According to PBEsol, KTiO3 in P4mm has a lattice parameter along the a axis of 3.631 Å, a c-axis length of 5.561 Å, a theoretical density of 3.057 g/cm³ and a mean nearest-neighbour distance of 2.012 Å.
According to PBEsol, Pt2GaSb in Pmn21 (+2.4% biaxial strain in the (001) plane) has a lattice parameter along the a axis of 3.916 Å, a lattice parameter b of 6.150 Å, a c-axis length of 5.972 Å, a theoretical density of 13.43 g/cm³, a mean nearest-neighbour distance of 2.605 Å and a minimum distance from Sb to its nearest neighbors of 2.688 Å.
Measurements on CuSe (P63/mmc) find a = 3.94, c = 17.25 Å (covellite type (B18)) and a density of 5.99 g/cm³ (klockmannite, natural mineral). At the PBEsol level, klockmannite CuSe in P63/mmc shows a lattice parameter along the a axis of 3.960 Å, a c-axis length of 17.19 Å, a theoretical density of 6.083 g/cm³, a mean nearest-neighbour distance of 2.347 Å, a minimum distance from Cu to its nearest neighbors of 2.286 Å and a longest Cu–neighbour distance in the first coordination sphere of 2.439 Å.
According to PBEsol, Sr2Hg4TlIn in R-3m, rhombohedral (uniaxially strained by -3.6% along [0001]) has a lattice parameter along the a axis of 5.348 Å, a c-axis length of 25.02 Å, a theoretical density of 10.42 g/cm³, a mean nearest-neighbour distance of 3.099 Å, a minimum distance from Hg to its nearest neighbors of 3.043 Å and a longest Hg–neighbour distance in the first coordination sphere of 3.730 Å.
According to r2SCAN+D3(BJ), SbGaSe2Te in C2/m, monoclinic (+2% (100) biaxial strain) has a lattice parameter along the a axis of 18.92 Å, a lattice parameter b of 4.001 Å, a c-axis length of 7.071 Å, a theoretical density of 5.954 g/cm³, a mean nearest-neighbour distance of 2.704 Å and a minimum distance from Se to its nearest neighbors of 2.565 Å.
According to PBEsol, SrHfZn6Ge3 in P-6 has a lattice parameter along the a axis of 7.473 Å, a c-axis length of 3.974 Å, a theoretical density of 7.571 g/cm³ and a mean nearest-neighbour distance of 2.605 Å.
According to PBE+D3(BJ), ordered SnS0.5Se1.5 in P3m1, trigonal has a lattice parameter along the a axis of 3.801 Å, a c-axis length of 11.84 Å, a theoretical density of 5.679 g/cm³ and a mean nearest-neighbour distance of 2.689 Å.
According to r2SCAN, GaAl2BAs4 in Cm, monoclinic (uniaxially strained by +1.6% along [100]) has a lattice parameter along the a axis of 14.53 Å, a lattice parameter b of 3.832 Å, a c-axis length of 6.710 Å, a theoretical density of 4.366 g/cm³, a mean nearest-neighbour distance of 2.288 Å and a minimum distance from As to its nearest neighbors of 2.164 Å.
According to PBEsol, CsLiSnN2 in P-4m2, tetragonal (-0.5% (001) biaxial strain) has a lattice parameter along the a axis of 3.726 Å, a c-axis length of 6.797 Å, a theoretical density of 5.044 g/cm³, a mean nearest-neighbour distance of 2.295 Å, a minimum distance from Cs to its nearest neighbors of 3.050 Å and a longest Cs–neighbour distance in the first coordination sphere of 3.726 Å.
At the PBEsol level, Ba2SnTiO6 in P4/mmm, tetragonal (-1.5% (110) biaxial strain) shows a lattice parameter along the a axis of 5.719 Å, a c-axis length of 4.012 Å, a theoretical density of 6.800 g/cm³, a mean nearest-neighbour distance of 2.149 Å, a minimum distance from Sn to its nearest neighbors of 2.006 Å and a longest Sn–neighbour distance in the first coordination sphere of 2.103 Å.
In the lab, ZrO2 (P21/c) shows a = 5.147, b = 5.205, c = 5.319 Å (powder XRD, on the paper's own axes). In the lab, ZrO2 (baddeleyite, P21/c) at ambient pressure shows a density of 5.89 g/cm³. At the PBEsol level, monoclinic ZrO2 in P21/c (at 16 GPa) shows a lattice parameter along the a axis of 4.928 Å, a lattice parameter b of 5.202 Å, a c-axis length of 4.935 Å, a theoretical density of 6.505 g/cm³, a mean nearest-neighbour distance of 2.030 Å and a minimum distance from O to its nearest neighbors of 2.004 Å.
In the lab, CaF2 (Fm-3m) at ambient pressure shows a density of 3.18 g/cm³ (natural). In the lab, CaF2 (fluorite, Fm-3m) at ambient pressure shows a = 5.46 Å (298 K). At the PBEsol level, CaF2 in Fm-3m, cubic (P = 2.5 GPa) shows a lattice parameter along the a axis of 5.378 Å, a theoretical density of 3.334 g/cm³, a mean nearest-neighbour distance of 2.329 Å and a shortest interatomic distance involving Ca of 2.329 Å.
Experimentally, BaSi2 (P6/mmm) at ambient pressure has a = 4.39, c = 4.83 Å (diffraction). Experimentally, BaSi2 (orthorhombic BaSi2 type, Pnma) at ambient pressure has a density of 3.68 g/cm³. According to PBEsol, BaSi2 in P6/mmm (at 1.5 GPa) has a lattice parameter along the a axis of 4.063 Å, a c-axis length of 4.944 Å, a theoretical density of 4.545 g/cm³, a mean nearest-neighbour distance of 2.700 Å, a minimum distance from Si to its nearest neighbors of 2.346 Å and a longest Si–neighbour distance in the first coordination sphere of 2.346 Å.
According to r2SCAN, ordered Hf0.5Zr0.5 in P-6m2, hexagonal (-3% (0001) biaxial strain) has a lattice parameter along the a axis of 3.121 Å, a c-axis length of 5.205 Å, a theoretical density of 10.20 g/cm³, a mean nearest-neighbour distance of 3.121 Å, a minimum distance from Zr to its nearest neighbors of 3.121 Å and a longest Zr–neighbour distance in the first coordination sphere of 3.165 Å.
According to PBEsol, ordered In0.5Al0.5P in P3m1, trigonal (P3m1 ordering, 17% unlike pairs) has a lattice parameter along the a axis of 4.009 Å, a c-axis length of 19.68 Å, a theoretical density of 3.705 g/cm³ and a mean nearest-neighbour distance of 2.427 Å.
At the PBEsol level, FeCo2NiSi8 in P4/mmm, tetragonal (P = 4 GPa) shows a lattice parameter along the a axis of 5.293 Å, a c-axis length of 5.293 Å, a theoretical density of 5.118 g/cm³, a mean nearest-neighbour distance of 2.284 Å and an average Fe-site bond length (8 nearest neighbors) of 2.280 Å.
According to PBE, HfTi2Si2 in I4/mmm, tetragonal has a lattice parameter along the a axis of 3.793 Å, a c-axis length of 11.51 Å, a theoretical density of 6.630 g/cm³, a mean nearest-neighbour distance of 2.527 Å, a minimum distance from Ti to its nearest neighbors of 2.567 Å and a longest Ti–neighbour distance in the first coordination sphere of 2.682 Å.
According to PBE, W2MoO9 in P-3m1 (+1% biaxial strain in the (0001) plane) has a lattice parameter along the a axis of 5.470 Å, a c-axis length of 6.556 Å, a theoretical density of 5.940 g/cm³, a mean nearest-neighbour distance of 1.918 Å, a minimum distance from W to its nearest neighbors of 1.923 Å and a longest W–neighbour distance in the first coordination sphere of 1.923 Å.
Experimentally, unstrained MnN2O6 (phase not stated) has a density of 2.2 g/cm³. Experimentally, unstrained MnN2O6 (Pa-3) has a = 7.527 Å (diffraction). According to PBEsol, MnN2O6 in Pa-3, cubic (uniaxially strained by -1% along [111]) has a lattice parameter along the a axis of 7.632 Å, a theoretical density of 2.674 g/cm³, a mean nearest-neighbour distance of 1.361 Å, a minimum distance from N to its nearest neighbors of 1.259 Å, a longest N–neighbour distance in the first coordination sphere of 1.260 Å and a mean strain normal to the load axis of 0.262 %.
In the lab, GdPd (Cmcm) shows a = 3.736, b = 10.55, c = 4.548 Å (diffraction, on the paper's own axes). According to PBEsol, GdPd in Cmcm, orthorhombic has a lattice parameter along the a axis of 3.735 Å, a lattice parameter b of 10.52 Å, a c-axis length of 4.494 Å, a theoretical density of 9.923 g/cm³, a mean nearest-neighbour distance of 2.894 Å and a minimum distance from Gd to its nearest neighbors of 2.912 Å.
Experiment gives Se (grey, P3121) a density of 4810 kg/m³. According to PBEsol, Se in Pmma has a lattice parameter along the a axis of 7.902 Å, a lattice parameter b of 2.775 Å, a c-axis length of 3.981 Å, a theoretical density of 6.008 g/cm³, a mean nearest-neighbour distance of 2.664 Å and a minimum distance from Se to its nearest neighbors of 2.664 Å.
At the PBE+U level, Cs4Rb2Fe2O5 in C2/m, monoclinic shows a lattice parameter along the a axis of 7.370 Å, a lattice parameter b of 12.42 Å, a c-axis length of 7.300 Å and a lattice parameter β (conventional cell) of 93.60 deg.
According to PBE+U, K2CrF5 in C2/m has a lattice parameter along the a axis of 13.30 Å, a lattice parameter b of 5.773 Å, a c-axis length of 7.471 Å and a lattice parameter β (conventional cell) of 117.6 deg.
According to PBE, TaNb2N3 in Amm2, orthorhombic has a lattice parameter along the a axis of 2.888 Å, a lattice parameter b of 2.958 Å, a c-axis length of 15.37 Å, a theoretical density of 10.34 g/cm³ and a mean nearest-neighbour distance of 2.228 Å.